DFT results

We ran PBEsol+D3(BJ) on In3Al4P7 in R3m (+3.6% uniaxial strain along [1-100]) and found that its volume is 22.5 Å³ per atom.
When AgZnGaAl₂ in I4mm, #107 is calculated with PBEsol+D3, the volume is 17.6 Å³ per atom.
We ran SevenNet-l3i5 (machine-learned potential) on D03 Fe₃Ga and found that its volume is 11.9 Å³ per atom. Experiment gives Fe3Ga (Pm-3m) a volume of 12.45 Å³/atom (diffraction).
We ran HISS+SOC on SrCu₂Se₂ in P3̄m1, #164 and found that its volume is 21.4 Å³ per atom.